When InGaPAs(11-20) surface (space group R3m) (8.1 Å thick film) is calculated with LDA, the ionization energy is 5.29 eV. We ran HSE06@PBE on rock salt burnt lime(110) surface (6.8 Å thick film) and found that its calculated electronic band gap is 3.66 eV. When bulk CaO (Fm-3m) is measured, the optical gap is 6.9 eV (at an unstated temperature). When 2H-SiGe is calculated with PET-OMAD-S (machine-learned potential), the atomic volume is 21.2 A^3/atom. We ran PBEsol on KRbTa<sub>2</sub>O<sub>6</sub> (space group C2/m) (remark: doubtful) and found that its CBM effective mass is 2.65 mₑ. We ran PBE+D3(BJ) on TaMoSe<sub>4</sub> (space group Cm) and found that its average interlayer spacing is 6.204 Å. When PtSeTe(010) surface (space group Cm) (3.9 Å thick film) is calculated with PBEsol, the electronic density of states near the Fermi level (within about 0.2 eV) is 0.364 states/eV per atom. We ran PBE on a neutral aluminum-on-platinum antisite (Al<sub>Pt</sub>) in PtCuAl<sub>4</sub> (space group I422) (cell size N<sub>atoms</sub> = 24) and found that its electronic density of states near the Fermi level (within about 0.4 eV) is 0.363 states/eV per atom. When a neutral platinum-on-magnesium antisite (Pt<sub>Mg</sub>) (next to 4 Li, 1 Ni and 3 Pt) in Li<sub>2</sub>Mg<sub>4</sub>PtNi (space group R-3m) (32-atom cell, chemical potentials of the pure elements) is calculated with MACE-MPA-0 (machine-learned potential), the formation energy is -0.25 eV. We ran LDA on Ge substituting for Si (10-fold site) in CoNiSi4 (space group R-3m) (1 in 16) and found that its electronic density of states near the Fermi level (within about 0.4 eV) is 0.223 states/eV per atom. We ran PBEsol on the (10-11) facet of Ba<sub>2</sub>N (dibarium nitride) (space group R-3m) (16.8 Å thick film) and found that its average distance from each atom to its closest neighbor is 2.648 Å, its slab thickness between the outermost nuclei is 15.24 Å and its smallest interatomic separation is 2.561 Å. When Zr<sub>2</sub>SiGe (space group Pmn2<sub>1</sub>) is calculated with SevenNet-0 (machine-learned potential), the formation enthalpy is -0.87 eV atom⁻¹. We ran RPBE on the (001) surface of W2Ni (space group I4/mmm) (8.3 Å film) and found that its work function φ is 3.78 eV. We ran HSEsol on a neutral selenium-on-germanium antisite (Se<sub>Ge</sub>) (next to 2 S and 1 Se) in a sheet of Ge<sub>2</sub>SSe (cell size N<sub>atoms</sub> = 32) and found that its conduction band minimum below the vacuum level is 3.73 eV. We ran r2SCAN on W<sub>2</sub>Mo(001) surface (space group Fmmm) (13.4 Å thick film) and found that its electronic density of states near the Fermi level (within about 0.2 eV) is 0.553 states/eV per atom. We ran HSE06+D3(BJ) on In2Ga2P3As (space group Cm) and found that its calculated electronic band gap is 0.84 eV. We ran PW91 on AgAl(10-11) surface (space group R-3m) (5.1 Å thick film) (remark: doubtful: the k-mesh, or the interpolation on it, may be too coarse) and found that its electronic density of states near the Fermi level (within about 0.2 eV) is 0.359 states/eV per atom.